DFT results

- GeSi$_5$C$_6$ (Cm), $\mathrm{Al_{Si}}$ (site 4 of 5), with 4% aluminum: GFN1-xTB (tight binding) density of states within about 0.4 eV of the Fermi level 0.072 states/eV per atom
- AgCuCdSiS4 (I-4), Tl substituting for Cd, 1 in 4: r²SCAN substitution energy 1.33 eV
- AsNO (Cc): vdW-DF2 hole mass (harmonic mean over directions) 2.117 m_e
- ordered ZnS$_{0.5}$Te$_{0.5}$ (11$\bar{2}$0) surface (R3m), thickness t = 6.1 Å: SCAN (remark: doubtful: it includes the strain energy of another functional's geometry) surface energy 0.34 J/m²
- Y2Zn2In (P4/mbm), neutral In-on-Y antisite, 30-atom cell, from the pure elements: GGA-PBEsol formation energy 1.00 eV
- ZrIr4Sn6 (I-42m), (001) surface, 14.4 Å film: r²SCAN work function 4.72 eV
- MnZnCr$_4$S$_8$ (F$\bar{4}$3m), neutral $\mathrm{Zn_{Cr}}$, 28 atoms/cell: PBEsol+U (remark: doubtful: the moment doesn't fit the electron count, so bands are partly filled on this k-mesh) net spin moment of the cell 11.78 μB, largest spin moment on one atom 4.406 μB
- orthorhombic Pd$_2$Sn, $\mathrm{Mo_{Sn}}$, sublattice concentration 1/8: LDA density of states within about 0.4 eV of the Fermi level 0.538 states/eV per atom
- MgZn3Se4 (P-43m), neutral Mg vacancy, 32-atom cell: r²SCAN mean outward shift of the defect site's first shell of neighbours -0.158 Å, largest shift of a host atom 0.158 Å
- CrIr$_2$Rh (I4/mmm): GGA-PBEsol formation energy -0.13 eV per atom
- AlAsO4 (Cmmm), (100) surface, 6.0 Å film: vdW-DF3-opt1 electron affinity 8.08 eV
- Ba$_2$ZrSnO$_6$ (P4/mmm), neutral $\mathrm{V_{O}}$ (next to 2 Zr), 30 atoms/cell: DSH computed widest gap near the Fermi level 3.940 eV, computed gap between filled and empty levels 2.102 eV [observed: undoped BaZr0.5Sn0.5O3 (alloy, Pm-3m): band gap 4.2 eV (UV-vis diffuse reflectance at room temperature)]
- HfRhNiZn (100) surface (I$\bar{4}$m2), thickness t = 10.1 Å: r²SCAN work function 4.30 eV
- Tl5Te2Br (I4/mcm), neutral Tl vacancy (6-fold site), 32-atom cell, from the pure elements: r2SCAN+rVV10 (remark: doubtful: a label or description may not fit the structure that was computed) formation energy 1.09 eV
- NaAgC$_2$ (110) surface (P4/mmm), thickness t = 15.8 Å: PBEsol+D3 electron affinity 3.86 eV
- La$_2$Ni$_3$Ga$_2$ (P2$_1$/m), $\mathrm{Sn_{Ga}}$, sublattice concentration 1/8: HSE density of states within about 0.4 eV of the Fermi level 0.491 states/eV per atom
- Ag$_2$TlAsS$_4$ (I222): HSE (remark: doubtful) volume 24.4 Å³ per atom
- WPdNi2Ge2 (P4mm): r²SCAN density of states within about 0.4 eV of the Fermi level 0.670 states/eV per atom
- BrFFr3H (C2/m): HSE (remark: doubtful: the cell and its end members may not have kept one structure) energy of mixing from Fr3HF2 and Fr3HBr2 in the P-3m1 structure 46.92 meV/atom
- La$_4$GeBiTe$_2$ (P2/m), $\mathrm{In_{Bi}}$, sublattice concentration 1/4: r²SCAN substitution energy 1.88 eV
- TiRhCu (I4mm): r2SCAN+SOC density of states within about 0.2 eV of the Fermi level 0.395 states/eV per atom, mean Fermi velocity 3.154 10⁵ m/s
- xifengite (Fe$_5$Si$_3$), $\mathrm{Rh_{Si}}$, with 16.7% rhodium: LAK density of states within about 0.4 eV of the Fermi level 0.553 states/eV per atom, spin polarisation near the Fermi level -51.65 %, net spin moment of the cell 25.35 μB, largest spin moment on one atom 3.011 μB
- α-ZrSi: r²SCAN density of states within about 0.4 eV of the Fermi level 0.290 states/eV per atom
- V$_5$B$_2$C (I4/mcm), neutral $\mathrm{v_{B}}$, 32 atoms/cell: r²SCAN density of states within about 0.4 eV of the Fermi level 0.486 states/eV per atom
- ordered GaP$_{0.625}$As$_{0.375}$ (P1), $\mathrm{S_{As}}$ (site 3 of 3), sublattice concentration 1/6: BEEF-vdW (remark: doubtful: it includes the strain energy of another functional's geometry) substitution energy 0.25 eV
- Zr3TiB2 (Cm): optB88-vdW density of states within about 0.4 eV of the Fermi level 0.831 states/eV per atom, energy of mixing from Zr2B and Ti2B in the C2/m structure 34.68 meV/atom
- HfB$_{12}$ (Fm$\bar{3}$m): GGA-PBEsol formation energy -0.19 eV per atom
- In$_4$AlP$_2$Sb$_3$ (010) surface (Imm2), thickness t = 6.6 Å: r²SCAN electron affinity 4.56 eV
- Mg$_2$MnI$_6$ (P$\bar{3}$1m), freestanding sheet, 1 monolayer: SCAN+rVV10 largest spin moment on one atom 4.474 μB
- Mg$_2$LaSnGe (100) surface (I4mm), thickness t = 11.0 Å: LDA computed band gap 0.00 eV
- hcp Al, $\mathrm{Co_{Al}}$, sublattice concentration 1/36: r²SCAN lattice constant a 2.786 Å, lattice constant c 4.652 Å, mean distance from the doped site to its 12 nearest neighbours 2.731 Å, change in volume per atom -2.065 %
- PdAuSnSb, (11$\bar{2}$0) slab, thickness ≈ 8 Å, Si substituted for the outermost Sn: HSE density of states within about 0.2 eV of the Fermi level 0.281 states/eV per atom